Computed values

Formula  Symmetry  Case  Theory  Result  observed
Ga3PAs2  P3m1  -  GLLB-SC  calculated band-gap energy 1.06 eV  -
Mg2YNbO6  Cc  -  PBE0  calculated band-gap energy 5.68 eV  -
Sr2TiPbO6  P4/mmm  -  MACE-MPA-0 (machine-learned potential)  cell volume per atom 14.0 Å3/atom  -
K4CdP2  R-3m  -  DFT-PBE  lowest zone-center optical phonon frequency (negative if imaginary) 53.33 1/cm  -
tetragonal SrZrO3  I4/mcm  -  DFT-r2SCAN  hole effective mass (harmonic mean over directions) 2.294 m_0  -
Bi5SbTe9  -  isolated sheet, -1% biaxial strain in its plane  DFT (LDA)  CBM depth below vacuum 4.51 eV  -
Sn3SiC4  P-43m  -0.5% biaxial strain in the (001) plane  PET-OMat-S (machine-learned potential)  energy relative to the unstrained structure 0.579 meV/atom; mean in-plane normal stress in the tension-positive convention -1.277 GPa  -
RbHgF3  Pm-3m  +2% biaxial strain in the (001) plane  DFT-PBE  energy relative to the unstrained structure 3.505 meV/atom; mean in-plane normal stress in the tension-positive convention 1.661 GPa  -
AlN  P63/mmc  started as NiAs type  MEAM (force field)  cell volume per atom 9.0 Å3/atom  AlN (P63mc): volume = 10.43 Å³/atom (diffraction)
CoBi2O4  P42/mbc  -  PBE+U  cell volume per atom 16.8 Å3/atom  -
Sn3ZnO4  Pmm2  Pmm2 order with 35% unlike pairs  DFT (LDA)  cell volume per atom 16.7 Å3/atom  -
TiAs  Fm-3m  -  DFT-PBE  isotropic aggregate VP 5.828 km/s; isotropic aggregate VS 3.240 km/s; Debye temperature from elastic constants 413.9 K  -
TaSiC2  P3m1  -  SevenNet-l3i5 (machine-learned potential)  ΔHf -0.08 eV/atom  -
SrRuO3  I4/mcm  +1.5% biaxial strain in the (110) plane, other dimensions held  DFT-r2SCAN  average nearest-neighbor distance ⟨dNN⟩ 2.120 Å; min. Ru–1NN distance 1.985 Å; maximum first-shell Ru–neighbour separation r_max 2.027 Å  -
Hf5P5O2  C2/m  -  DFT-PBE  calculated band-gap energy 0.00 eV  -
Zr2HF  P-4m2  at 6 GPa  DFT-PBE  cell volume per atom 13.9 Å3/atom  -